Calculated properties

compound, symmetry, case, theory, remark, result, measured
CGa₂Mo₂, "P6₃/mmc, hexagonal", "Ir-on-Mo substitution, 1 in every 16 substituted", HISS, -, density of states within about 0.4 eV of the Fermi energy 0.290 states/eV per atom, -
Ge₃Si₄Sn₅, "Pm, monoclinic", "neutral antisite Si on the Sn sublattice (site 5 of 5), supercell size: 24 atoms", DFT-r2SCAN, -, density of states within about 0.4 eV of the Fermi energy 0.067 states/eV per atom, -
Au₃Bi₂SbSn₃, "P1, triclinic", -, vdW-DF2, -, density of states within about 0.4 eV of the Fermi energy 0.479 states/eV per atom, -
Co₃Ir₅Ru₄, "P3m1, trigonal", "Cu-on-Ru substitution (site 1 of 4), doped with 25% copper", DFT-PBEsol, -, density of states within about 0.4 eV of the Fermi energy 1.065 states/eV per atom; degree of spin polarisation around EF -3.90 %; total magnetic moment per cell 4.661 μB; largest atomic spin magnetic moment 1.440 μB, -
IrTa₇, "Pm3̄, cubic", -, DFT-PBEsol, -, density of states within about 0.4 eV of the Fermi energy 0.867 states/eV per atom, -
Ti3InS6, R-3, "neutral In vacancy, 40-atom cell", r2SCAN+D3(BJ), doubtful: it relaxed to a cell whose proportions differ from the given one's by over 8%, density of states within about 0.4 eV of the Fermi energy 0.431 states/eV per atom, -
UCuAs2, P4/nmm, "Li substituting for Cu, 1 in 8", DFT-HSE06, -, density of states within about 0.4 eV of the Fermi energy 0.331 states/eV per atom; degree of spin polarisation around EF 50.37 %; total magnetic moment per cell 18.18 μB; largest atomic spin magnetic moment 2.124 μB, -
La₁₀O₃Sn₄, "I4/mmm, tetragonal", "neutral La interstitial, supercell size: 34 atoms", r2SCAN+SOC, -, density of states within about 0.4 eV of the Fermi energy 0.814 states/eV per atom, -
Cu₂GaTe₄Zn, "I4̄2m, tetragonal", "neutral Cu-site vacancy, supercell size: 32 atoms", r2SCAN+SOC, -, density of states within about 0.4 eV of the Fermi energy 0.474 states/eV per atom, -
In₅Te₆, "C2/m, monoclinic", -, DFT-PBEsol, -, density of states within about 0.4 eV of the Fermi energy 0.267 states/eV per atom, -
L10 CoPt, "P4/mmm, tetragonal", -, SCAN, -, density of states within about 0.4 eV of the Fermi energy 0.812 states/eV per atom; degree of spin polarisation around EF -61.18 %; largest atomic spin magnetic moment 2.193 μB, "ordered moment = 1.7 μB (for Co, on a powder)"
LaMn₂O₇Sr₂, "I4mm, tetragonal", "neutral O-site vacancy (site 2 of 5), supercell size: 48 atoms", DFT-r2SCAN, -, density of states within about 0.4 eV of the Fermi energy 0.098 states/eV per atom; degree of spin polarisation around EF 99.84 %; total magnetic moment per cell 30 μB; largest atomic spin magnetic moment 3.449 μB, -